DFT results

FeB-type SiTi, +3% biaxial strain parallel to (100), zero out-of-plane strain; PBEsol; mean distance to the nearest neighbour: 2.527 Å; shortest distance from Si to its first shell of neighbours: 2.448 Å; longest distance from Si to its first shell of neighbours: 2.773 Å
InN₃Sc₂ (Immm), P = 6 GPa; HSEsol; calculated smallest direct gap: 2.816 eV
w-BN (P63mc), -2.4% uniaxial strain along [1-100]; PBE (remark: without LO-TO splitting); highest zone-center phonon frequency: 1127 cm-1; vs observed: unstrained BN (hexagonal, AA' stacking, P63/mmc): highest zone-centre phonon = 1366 cm⁻¹ (Raman spectroscopy)
SSeSn₂Te₂ (Cm); LDA (remark: doubtful: it includes the strain energy of another functional's geometry); formation energy: -0.1 eV/atom
beta-N₄Si₃, (0001)-plane biaxial strain: +0.75%; HSE06@PBE; calculated band gap: 5.8 eV; vs observed: unstrained N4Si3 (amorphous): band gap = 5.0 eV (298 K)
HNaS (P2₁/m); LDA (remark: doubtful: it relaxed to a cell whose proportions differ from the given one's by over 8%); formation energy: -0.9 eV/atom; vs observed: HNaS (R-3m): formation enthalpy = -236.4 kJ/mol, or -0.8167 eV/atom (298 K)
NbO₃Sr (Pm3̄m); LDA; volume: 13 Å³/atom; vs observed: NbO3Sr (Pnma): volume = 13.07 Å³/atom (diffraction)
BaLi₂Se₂ (I4/mmm); PBEsol; bulk modulus: 41 GPa